{"compound": "AlGa2P3", "space_group": "P3m1", "method": "PBE+D3", "hole mass (harmonic mean over directions) [m_e]": 0.238}
{"compound": "La2O2Te (lanthanum oxytelluride)", "space_group": "I4/mmm", "system": "biaxially strained by +3% in the (001) plane", "method": "PBE", "remark": "doubtful", "hole mass (harmonic mean over directions) [m_e]": 0.535}
{"compound": "wurtzite ZnTe", "space_group": "P63mc", "method": "PBEsol", "hole mass (harmonic mean over directions) [m_e]": 0.225, "shear modulus (Hill average) [GPa]": 23.72, "Young's modulus (Hill average) [GPa]": 61.51, "elastic constant C11 [GPa]": 84.55, "elastic constant C12 [GPa]": 37.65, "experimental value": "ZnTe (F-43m): shear modulus 23.5 GPa; ZnTe (phase not stated): hole mass 0.6 m_e (directional geometric average mass); ZnTe (zincblende, F-43m): Young's modulus 64 GPa (isotropic polycrystal average)"}
{"compound": "β-cristobalite-type germania", "space_group": "I-42d", "method": "PBE", "remark": "doubtful", "hole mass (harmonic mean over directions) [m_e]": 5.682}
{"compound": "3C-silicon carbide", "space_group": "F-43m", "system": "+1% strain applied along the [110] axis", "method": "PBEsol", "hole mass (harmonic mean over directions) [m_e]": 0.492, "shear modulus (Hill average) [GPa]": 185.8, "Young's modulus (Hill average) [GPa]": 433.2, "energy relative to the unstrained cell [meV/atom]": 1.378, "uniaxial stress, positive in tension [GPa]": 4.454, "experimental value": "unstrained SiC (3C, F-43m): hole mass 0.45 m_e; unstrained SiC (F-43m): Young's modulus 414 GPa (polycrystal, chemically vapor deposited, fully dense); unstrained SiC (β, cubic, F-43m): shear modulus 168.3 GPa"}
{"compound": "CuAu-ordered InGaP2", "space_group": "P-4m2", "system": "+2% biaxial strain in the (001) plane, other dimensions held", "method": "AM05", "hole mass (harmonic mean over directions) [m_e]": 0.143, "energy relative to the unstrained cell [meV/atom]": 8.558, "mean in-plane stress, positive in tension [GPa]": 2.961}
{"compound": "HgK2O2", "space_group": "I4/mmm", "method": "PBE", "remark": "doubtful", "hole mass (harmonic mean over directions) [m_e]": 2.688}
{"compound": "wurtzite beryllia", "system": "at 3 gigapascals", "method": "WC", "hole mass (harmonic mean over directions) [m_e]": 0.897}
{"compound": "hexagonal lanthanum oxysulfide", "system": "biaxially strained by +4.5% in the (0001) plane", "method": "PBE", "remark": "doubtful", "hole mass (harmonic mean over directions) [m_e]": 2.017}
{"compound": "MgPb2S2Se", "space_group": "I4/mmm", "method": "PBEsol", "hole mass (harmonic mean over directions) [m_e]": 0.359, "shear modulus (Hill average) [GPa]": 20.50, "Young's modulus (Hill average) [GPa]": 54.88, "elastic constant C11 [GPa]": 98.20, "elastic constant C12 [GPa]": 52.25}
{"compound": "antifluorite lithium selenide", "space_group": "Fm-3m", "system": "at 1.5 gigapascals", "method": "PBEsol", "hole mass (harmonic mean over directions) [m_e]": 0.547, "shear modulus (Hill average) [GPa]": 28.61, "Young's modulus (Hill average) [GPa]": 69.71, "elastic constant C11 [GPa]": 75.32, "elastic constant C12 [GPa]": 24.26}
{"compound": "VLuS4", "space_group": "I41/amd", "method": "r2SCAN", "hole mass (harmonic mean over directions) [m_e]": 1.135}
{"compound": "Al2InP2As", "space_group": "I-4m2", "method": "PBEsol", "hole mass (harmonic mean over directions) [m_e]": 0.245, "shear modulus (Hill average) [GPa]": 38.80, "Young's modulus (Hill average) [GPa]": 99.30, "elastic constant C11 [GPa]": 135.7, "elastic constant C12 [GPa]": 33.14}
{"compound": "zinc-blende cadmium sulphide", "system": "-3.6% biaxial strain in (001), no Poisson relaxation", "method": "revTPSS", "hole mass (harmonic mean over directions) [m_e]": 0.311, "energy relative to the unstrained cell [meV/atom]": 27.74, "mean in-plane stress, positive in tension [GPa]": -4.942, "experimental value": "unstrained CdS (P63mc): hole mass 0.8 m_e (density-of-states)"}
{"compound": "Li2ZrN2 (lithium zirconium nitride)", "space_group": "P-3m1", "system": "biaxially strained by +0.8% in the (0001) plane", "method": "PBEsol", "hole mass (harmonic mean over directions) [m_e]": 0.491, "shear modulus (Hill average) [GPa]": 116.9, "Young's modulus (Hill average) [GPa]": 272.2, "elastic constant C11 [GPa]": 351.2, "elastic constant C12 [GPa]": 60.76}
{"compound": "wurtzite AlN", "space_group": "P63mc", "system": "at 3 GPa", "method": "PBEsol", "hole mass (harmonic mean over directions) [m_e]": 0.658, "shear modulus (Hill average) [GPa]": 119.5, "Young's modulus (Hill average) [GPa]": 302.2, "elastic constant C11 [GPa]": 392.3, "elastic constant C12 [GPa]": 149.7, "experimental value": "AlN (P63mc) at ambient pressure: shear modulus 130 GPa, Young's modulus 320 GPa (295 K, ultrasonic pulse-echo overlap), C11 410.5 GPa (single crystal, ultrasonic pulse-echo), C12 148.5 GPa (single crystal, 300 K)"}